Simulation summary

Formula  Space group  Case  Theory  Remark  Result  experiment
TiNb3Ir8  P-4m2, #115  -  PW91  -  DOS within ~0.4 eV of EF 1.241 states/eV per atom  -
TiN  -  -  LDA (VWN)  doubtful  average Fermi velocity 7.292 10⁵ m/s  -
BaSrHf2O6  Fm-3m  -  GGA-PBEsol  -  volume per atom 14.1 Å³/atom  -
Al5B2P7  Imm2, #44  -  GFN1-xTB (tight binding)  -  lowest zone-center optical phonon frequency (negative if imaginary) 79.61 cm-1  -
HoCrC2  Cmcm, #63  -  GGA-PBE  -  formation enthalpy -0.25 eV atom⁻¹  -
HgAsNI2  Amm2  at 1.5 GPa  rev-vdW-DF2  -  volume per atom 29.2 Å³/atom  -
spinel Ge3N4  -  -  MACE-MPA-0 (machine-learned potential)  -  volume per atom 10.3 Å³/atom  -
SbB5N6  R32, #155  -  PBE+D3(BJ)  -  volume per atom 10.4 Å³/atom  -
CrNiTe2  R3m, #160  -  GGA-PBE  -  calculated band gap Eg 0.00 eV  -
TaCo6Ge6  P6/mmm, #191  -  SevenNet-0 (machine-learned potential)  without LO-TO splitting  highest phonon wavenumber at q = 0 (without LO–TO splitting) 296 cm-1  -
HgBe4Te5  I-4m2, #119  -  SevenNet-l3i5 (machine-learned potential)  without LO-TO splitting  highest phonon wavenumber at q = 0 (without LO–TO splitting) 462 cm-1  -
2H-WS2  P6_3/mmc, #194  -  HSE  -  calculated band gap Eg 1.50 eV  band gap 1.4 eV (bulk, indirect)
CdZnAl4O8  F-43m  -  GGA-PBEsol  -  calculated band gap Eg 3.20 eV  -
ZnTe  -  -  r²SCAN  -  volume per atom 28.3 Å³/atom  volume 28.22 Å³/atom (diffraction)
LaYRu6Sn4  P6/mmm, #191  -  GGA-PBE  -  volume per atom 20.1 Å³/atom  -
CrNbO4  Cmmm, #65  opposite spins on successive (110) layers  GGA-PBE  -  largest local spin magnetic moment μ_spin 2.314 μ_B; energy relative to the FM-initialized state -9.05 meV per Cr atom  -
ordered Ta0.75Nb0.25S2  Pmm2, #25  +1% biaxial strain in (010), no Poisson relaxation  PBE+D3(BJ)  -  calculated band gap Eg 0.00 eV  -
PbSnS2  -  two-dimensional crystal, isotropic in-plane strain of +0.75%  HSE06@PBE  -  calculated Eg (direct) 2.006 eV  -
Ba3CdF8  Pm-3m, #221  -  GGA-PBEsol  -  directionally averaged hole effective mass (harmonic mean) 3.341 mₑ  -
Ti3InN4  Pm-3m, #221  -  GFN1-xTB (tight binding)  -  Hill-averaged shear modulus GH 137.6 GPa; polycrystalline Young's modulus (Hill) 344.8 GPa; single-crystal elastic constant C11 468.4 GPa; single-crystal elastic constant C12 114.5 GPa; single-crystal elastic constant C44 116.2 GPa  -
WTiO4  Cmmm, #65  +1.5% [100] uniaxial strain  GGA-PBE  -  volume per atom 11.2 Å³/atom  -
Al2O3  R3m, #160  (0001)-plane biaxial strain: +0.75%  r²SCAN  -  strain perpendicular to the (0001) plane -0.368 %  -
AgNi3InBi  P-6m2, #187  -  GGA-PBE  -  formation enthalpy 0.23 eV atom⁻¹  -
RbCuH2O2  C2  -  HSE  -  calculated band gap Eg 4.08 eV  -